{"formula": "IrNiCu", "sg": "P3m1", "xc": "vdW-DF2", "average volume per atom [Å3/atom]": 13.8}
{"formula": "FeBaO3", "sg": "P6_3/mmc, No. 194", "xc": "GGA-PBEsol", "average volume per atom [Å3/atom]": 13.1, "observed": "FeBaO3 (R3m): volume = 13.08 Å³/atom (293 K, diffraction)"}
{"formula": "Pd3Pb2As", "sg": "R-3m, No. 166", "xc": "GGA-PBEsol", "theoretical electronic band gap [eV]": 0.00}
{"formula": "Ni3MnO4", "sg": "P2/m, No. 10", "case": "+2% biaxial strain in the (001) plane", "xc": "rigid-ion Morse (force field)", "strain energy [meV atom⁻¹]": 7.458, "mean biaxial stress (tension positive) [GPa]": 5.885}